Task: estimate the GGA-PBE result for Ba₃HfTi₂O₉ (space group Pmm2) ((100) biaxial strain, ε = -1.2%).
Answer: calculated electronic band gap 2.2 eV

Task: estimate the HSE06@PBE result for Cd₃F₂Br₂Cl₂ (space group Fmmm).
Answer: calculated electronic band gap 3.5 eV

Q: What does optB88-vdW give for ScInGaN₃ (space group Imm2) ((001) biaxial strain, ε = -1.2%)?
A: The calculated electronic band gap is 1.0 eV.

Q: What does GW (G0W0@PBE) give for ordered Ge₀.₅Si₀.₅O₂ (space group Cmmm)?
A: The calculated electronic band gap is 5.1 eV.

Task: estimate the HSE06 result for Pb₂TiRuO₆ (space group P4/mmm) (remark: doubtful: a missing or small moment may come from starting with too little spin, or none).
Answer: calculated electronic band gap 0.0 eV

Measurements on CdAs2 (tetragonal, I4122) find a band gap of 1.0 eV.
Task: estimate the HSE06@PBE result for CdAs2 (space group Pna21).
Answer: calculated electronic band gap 1.3 eV

Task: estimate the r2SCAN+rVV10 result for NbWAsP3 (space group Cm) (at 8 GPa).
Answer: calculated electronic band gap 0.0 eV

As measured, unstrained W0.5Mo0.5S2 (alloy, P63/mmc) has a band gap of 1.4 eV (photoluminescence at ambient conditions).
Q: What does LDA give for ordered W₀.₅Mo₀.₅S₂ (space group P-6m2) ((0001) biaxial strain, ε = +2%)?
A: The calculated electronic band gap is 0.6 eV.

Task: estimate the revTPSS result for ordered Sn₀.₂₅Ge₀.₂₅Si₀.₅O₂ (space group P3).
Answer: calculated electronic band gap 3.7 eV

Task: estimate the HSEsol result for BaTe (space group Fm-3m) (cell parameters taken from EuTe).
Answer: calculated electronic band gap 1.5 eV

Task: estimate the r²SCAN result for Ru₉Rh (space group P-6m2) ((0001) biaxial strain, ε = -3%).
Answer: calculated electronic band gap 0.0 eV

Measurements on LiF (Fm-3m) at ambient pressure find an optical gap of 12.6 eV (lowest exciton).
Q: What does PBE0@PBE give for LiF (at p = 2.5 GPa)?
A: The calculated electronic band gap is 12.8 eV.

Task: estimate the GGA-PBE result for ordered Mg₀.₅Cd₀.₅Te (space group P-4m2).
Answer: calculated electronic band gap 1.5 eV

Task: estimate the PBE+D3(BJ) result for HfSnS₂Se₂ (space group Pm) (+2% [001] uniaxial strain, lateral dimensions fixed).
Answer: calculated electronic band gap 0.0 eV

Q: What does r²SCAN give for HfTa₂W₂Cr (space group C2/m)?
A: The calculated electronic band gap is 0.0 eV.

Q: What does HSE06 give for ordered Ga₀.₆Al₀.₄P₀.₈As₀.₂ (space group R3m)?
A: The calculated electronic band gap is 2.0 eV.

Q: What does rev-vdW-DF2 give for TaPtSe₄ (space group P2/m)?
A: The calculated electronic band gap is 0.0 eV.

When Mg0.5Zn0.5O (alloy) is measured, the band gap is 4.5 eV (film, metastable solid solution).
Q: What does GW (G0W0@PBE) give for ordered Mg₀.₅Zn₀.₅O (space group P3m1) ((0001) plane strained biaxially by +3%, remaining dimensions unchanged)?
A: The calculated electronic band gap is 3.1 eV.

In experiments on PbO (P4/nmm), the band gap is 1.92 eV (α-PbO litharge, tetragonal).
Q: What does r2SCAN+rVV10 give for litharge (PbO)?
A: The calculated electronic band gap is 1.5 eV.

Task: estimate the RPBE result for ScGe₂SbSe₅ (space group P3m1).
Answer: calculated electronic band gap 0.6 eV

Task: estimate the WC result for TaNbN (space group Cm).
Answer: calculated electronic band gap 0.0 eV

Experimentally, Ga0.75Al0.25N (alloy, P63mc) has a band gap of 3.95 eV (film, 106 nm, 300 K, spectroscopic ellipsometry).
Q: What does HSE06@PBE give for ordered Ga₀.₇₅Al₀.₂₅N (space group Pm) ((001) biaxial strain, ε = -3%)?
A: The calculated electronic band gap is 4.0 eV.

Q: What does r2SCAN+rVV10 give for Y₂ScAlO₆ (space group Fm-3m) (at p = 20 GPa)?
A: The calculated electronic band gap is 3.2 eV.

Task: estimate the HSE06@PBE result for LaY₅O₉ (space group Cm) ((001) biaxial strain, ε = -0.8%).
Answer: calculated electronic band gap 5.6 eV